DFT results

[TASK] hexagonal molybdenum ditelluride, +1.5% [11-20]/[0001] shear strain: calculated minimum vertical band gap = 1.149 eV [observed: unstrained MoTe2 (P63/mmc): smallest direct gap 1.06 eV (spectroscopic ellipsometry)]
[HSE06] GaCa2AgS4 (Pmn2_1): calculated minimum vertical band gap = 3.271 eV
[r²SCAN] AlAuMg2Te4 (I-42m), lattice parameters set to Mg2AgAlTe4 values: calculated minimum vertical band gap = 1.573 eV
[HSE06] LaPS (Pnma), +3% uniaxial strain parallel to [100]: calculated minimum vertical band gap = 1.253 eV, strain energy = 7.632 meV atom⁻¹, uniaxial stress (tension positive) = 3.490 GPa
[GW (G0W0 from HSE06)] vacancy-ordered double perovskite rubidium hexachloroplatinate(IV), (001)-plane biaxial strain: +1%, cell clamped out of plane: calculated minimum vertical band gap = 4.860 eV
[DD-RSH-CAM] indium monosulfide (Pnnm): calculated minimum vertical band gap = 2.784 eV [observed: smallest direct gap 2.58 eV (orthorhombic, single crystal, 10 K, optical absorption)]
[r²SCAN] Zn4Cd2MgTe7 (R3m), at p = 2 GPa: calculated minimum vertical band gap = 1.477 eV
[HSE06] MgLa2TiO6 (R-3): calculated minimum vertical band gap = 5.078 eV, hole effective mass (harmonic mean over directions) = 1.046 m_e
[HSE06] InCu5F8 (C2/m): calculated minimum vertical band gap = 2.080 eV
[HSE06] magnesium orthotitanate (P-3m1): calculated minimum vertical band gap = 6.038 eV
[PBEsol] Ga3Al2P2Sb3 (I-4m2): calculated minimum vertical band gap = 0.193 eV
[optB88-vdW] AsGaCl6 (R-3): calculated minimum vertical band gap = 2.181 eV
[PBEsol] calcium tungsten oxide (I4_1/a), under biaxial strain of +2% in the (100) plane: calculated minimum vertical band gap = 3.891 eV
[evGW0@r²SCAN] sulfur(IV) oxide (Aea2), +2% uniaxial strain parallel to [010]: calculated minimum vertical band gap = 8.206 eV
[LDA] PdSe2Br6 (P-1): calculated minimum vertical band gap = 1.198 eV
[TASK] ordered GeTe0.5S1.5 (C2), +0.5% uniaxial strain parallel to [010]: calculated minimum vertical band gap = 2.609 eV